Computed values

In experiments on LaCuO2 (R-3m), a = 3.83, c = 17.1 Å (diffraction). When delafossite LaCuO2 [R-3m] is calculated with MS2, the unit-cell parameter a is 3.842 Å and the c-axis lattice parameter is 16.767 Å. When marcasite-type osmium diantimonide is calculated with rVV10, the theoretical minimum direct band gap is 0.73 eV. Measurements on LiBH4 (Pnma) find a formation enthalpy of -184.72 kJ/mol, or -0.31908 eV/atom (298 K). We ran GGA-PBEsol on o-lithium borohydride and found that its enthalpy of formation is -0.3 eV per atom. In the lab, CdIn2O4 (Fd-3m) shows a volume of 13.75 Å³/atom (diffraction). When spinel cadmium indate is calculated with r²SCAN+D3, the average volume per atom is 14 A^3/atom. When ZrSe3 (P21/m) is measured, the volume is 23.74 Å³/atom (diffraction). When ZrSe3 [P21/m] is calculated with HSE, the average volume per atom is 25 A^3/atom. Measurements on HfMo2 (Fd-3m) find a volume of 17.97 Å³/atom (diffraction). We ran r²SCAN+rVV10 on HfMo2 [Fd-3m] and found that its average volume per atom is 18 A^3/atom. In the lab, AgSbO3 (Fd-3m) shows an optical gap of 2.3 eV (at room temperature, by spectroscopic ellipsometry, on a polished pressed pellet). When defect pyrochlore silver antimonate (on the r2SCAN structure) is calculated with GLLB-SC, the theoretical band gap is 2.0 eV. Experiment gives Fe2Ta (P63/mmc) a formation enthalpy of -13.8 kcal/mol (298 K). We ran r²SCAN+D4 on hexagonal Laves phase Fe2Ta and found that its enthalpy of formation is -0.1 eV per atom. We ran PBEsol with ACBN0's U's on NaCl-type neodymium nitride (on the r2SCAN structure) (remark: 4f levels left out) and found that its theoretical band gap is 0.6 eV. When Cd3Cs2Te4 [Ibam, #72] is calculated with PBE+D3, the enthalpy of formation is -0.7 eV per atom. When chalcopyrite copper aluminum disulfide is calculated with r²SCAN, the enthalpy of formation is -1.0 eV per atom. Measurements on NaFeO2 (Pna21) find a = 5.672, b = 7.136, c = 5.377 Å (diffraction, on the paper's own axes). We ran rVV10 on sodium ferrite (NaFeO2) [Pna21, #33] and found that its unit-cell parameter a is 5.706 Å, its lattice parameter b is 7.044 Å and its c-axis lattice parameter is 5.436 Å. When FeBaF4 [Cmc21, #36] is calculated with r²SCAN+D4, the enthalpy of formation is -3.3 eV per atom. In experiments on Bi2Se3 (R-3m), the volume is 28.38 Å³/atom (diffraction). We ran SCAN on rhombohedral Bi2Se3 [R-3m] and found that its average volume per atom is 30 A^3/atom. When BiSBr (Pnma) is measured, a = 8.155, b = 4.064, c = 9.86 Å (powder X-ray diffraction, on the paper's own axes). We ran HSE on demicheleite-(Br) (BiSBr) [Pnma] and found that its unit-cell parameter a is 8.371 Å, its lattice parameter b is 4.070 Å and its c-axis lattice parameter is 10.380 Å. When rock-salt ytterbium monoselenide is calculated with LAK, the elastic stiffness constant C33 is 136 GPa, the elastic stiffness constant C44 is 32.5 GPa and the elastic stiffness constant C66 is 32.5 GPa. Experimentally, BaS (Fm-3m) has a bulk modulus of 55.1 GPa (powder, isothermal, pressure derivative assumed 5.5, static compression). We ran rVV10 on rock-salt barium sulfide [Fm-3m, #225] and found that its bulk modulus is 46 GPa. As measured, Y3Al5O12 (Ia-3d) has a static permittivity of 10.6 (garnet, single crystal, 289 K, at 20.2 GHz). When YAG (YAG) is calculated with HSE06+D3, the static relative permittivity is 10. We ran BEEF-vdW on CsErZnSe3 [Cmcm] and found that its enthalpy of formation is -1.4 eV per atom. We ran GGA-PBEsol on 3R-zirconium dichloride and found that its theoretical band gap is 0.8 eV. Experimentally, V6O13 (C2/m) has a formation enthalpy of -1062 kcal/mol (298 K). We ran r²SCAN+D3 on V6O13 [C2/m] and found that its enthalpy of formation is -2.6 eV per atom. In the lab, SrCl2 (Fm-3m) shows a shear modulus of 16.1 GPa (fluorite), a Poisson's ratio of 0.327 (fluorite, 298 K, Hill average of single-crystal constants, Brillouin scattering elastic constants), a C11 of 68 GPa (fluorite, single crystal, 300 K, ultrasonic) and a C12 of 16.4 GPa (195 K, ultrasonic pulse echo). We ran BLYP on fluorite-type strontium chloride [Fm-3m, #225] and found that its isotropic shear modulus is 12.1 GPa, its E_iso is 32.1 GPa, its isotropic Poisson ratio ν is 0.328, its elastic stiffness constant C11 is 63.1 GPa, its elastic stiffness constant C12 is 15.1 GPa and its elastic stiffness constant C13 is 15.1 GPa. We ran BLYP on La5Si3 [I4/mcm] and found that its enthalpy of formation is -0.5 eV per atom. When pyrite-type RhSe2 [Pa-3] is calculated with r²SCAN-L, the total magnetic moment per atom is 0.0 μB per atom. Experiment gives Mo (Im-3m) a C44 of 110 GPa (single crystal, 293 K, ultrasonic). We ran GGA-PBE on molybdenum (Mo) [Im-3m, #229] and found that its elastic stiffness constant C33 is 465 GPa, its elastic stiffness constant C44 is 101 GPa and its elastic stiffness constant C66 is 101 GPa. When ZnGd2BaO5 [Pnma, #62] is calculated with revPBE, the total magnetic moment per atom is 0.0 μB per atom. When Li2BeF4 (R-3) is measured, the formation enthalpy is -2274 kJ/mol, or -3.367 eV/atom (298 K). When FLiBe (Li2BeF4) [R-3, #148] is calculated with revPBE+D3, the enthalpy of formation is -3.0 eV per atom. In experiments on AuTm (Pm-3m), a = 3.52 Å (diffraction). We ran BEEF-vdW on B2 AuTm and found that its unit-cell parameter a is 3.572 Å. We ran GGA-PBEsol on SnBa2CsS4Cl [P21/c, #14] and found that its enthalpy of formation is -1.6 eV per atom. Measurements on KPb2Cl5 (P21/c) find a band gap of 4.79 eV (monoclinic). When potassium lead chloride (KPb2Cl5) [P21/c, #14] (on the r2SCAN+rVV10 structure) is calculated with r²SCAN+rVV10 with independent particles and HSE06's gap, where absorption reaches 1 per μm (remark: it relaxed far from the starting structure; by direct transitions alone, 0.17 eV above the indirect gap), the theoretical opt. band gap is 4.76 eV. In experiments on AlO(OH) (Pnma), the volume is 7.38 Å³/atom (diffraction). When diaspore (aluminum oxyhydroxide) is calculated with HSE, the average volume per atom is 7 A^3/atom. Experimentally, Pb2Pd (I4/mcm) has a volume of 22.95 Å³/atom (diffraction). When Pb2Pd [I4/mcm, #140] is calculated with r²SCAN, the average volume per atom is 24 A^3/atom.